Simulation summary

According to MACE-MPA-0 (machine-learned potential), YSn3 in I4/mmm has an elastic constant C44 of 27.12 GPa, a Poisson's ratio (Hill average) of 0.330, a longitudinal speed of sound in a polycrystal of 3.407 km/s, a transverse speed of sound in a polycrystal of 1.716 km/s and an elastic Debye temperature of 191.1 K. When YSn3 (Pm-3m) is measured, the Debye temperature is 210 K (calorimetric).

According to DFT (PBEsol), Cd6S5Te in R3 (+1% uniaxial strain along [1-100]) has a volume of 26 Å³ per atom.

According to DFT (PBEsol), HgN2 in C2/m (remark: without LO-TO splitting) has a highest zone-center phonon of 2343 cm⁻¹.

According to DFT (PBEsol), KNa4Br5 in Immm has a transverse speed of sound in a polycrystal of 1.851 km/s and an elastic Debye temperature of 202.1 K.

At the r2SCAN meta-GGA level, B5PBi2Sb2 in No. 44 shows a density of states within about 0.2 eV of the Fermi level of 0.024 states/eV per atom.

According to r2SCAN meta-GGA, KCN in No. 160 (at 20 GPa) has a calculated smallest direct gap of 5.682 eV.

At the PBEsol+DMFT level, Pr2MnIr2 in No. 12 shows a largest lasting moment of a d shell in the paramagnet of 3.504 μB and a largest instantaneous moment of a d shell of 3.672 μB.

At the r2SCAN0 level, Ca4Mg4Si3Ge in I4mm (+0.5% biaxial strain in the (001) plane) shows a calculated band gap of 1.2 eV.

At the PET-OMat-S (machine-learned potential) level, BaMn2F6 in No. 162 shows a lowest optical phonon at the zone centre (negative if imaginary) of 67.15 cm⁻¹.

At the HSE06 hybrid DFT level, Ti2CuAl3 in P63/mmc (+3.6% shear strain between [11-20] and [0001]) (remark: doubtful) shows an energy relative to the unstrained cell of 4.989 meV/atom and a shear stress of 2.918 GPa.

At the DFT (PBEsol) level, LiVRhTl in No. 216 (on the lattice of LiTaRhTl) shows a bulk modulus of 107 GPa.

At the PET-OMat-S (machine-learned potential) level, Sc2Mn4SiGeC2 in No. 38 shows a volume of 13 Å³ per atom.

At the PBEsol+D3(BJ) level, CaK2Se2 in No. 164 (+1.6% biaxial strain in the (10-10) plane, other dimensions held) shows an electron effective mass of 0.24 electron masses.

At the B1WC level, NiSeO3 in No. 62 (-4.5% biaxial strain in the (001) plane) (remark: not the ground state) shows a largest spin moment on one atom of 1.689 μB. Experiment gives unstrained NiSeO3 (perovskite, Pnma) an ordered moment of 2.11 μB (for Ni, 2.3 K, neutron powder diffraction).

At the MS-B86bl level, PdAgCuS4 in No. 74 (at 6 GPa) (remark: doubtful: the average over energy may be far from the value at the Fermi level itself, and can even change the other way) shows a density of states within about 0.4 eV of the Fermi level of 0.400 states/eV per atom.

At the DFT-LDA level, 6H-SiC in No. 186 (+5.4% shear strain between [11-20] and [1-100]) (remark: doubtful: the result may have an error that comes from the set-up or the analysis) shows an electron effective mass of 0.41 electron masses. In the lab, unstrained SiC (6H, P63mc) shows an electron mass of 0.69 m_e.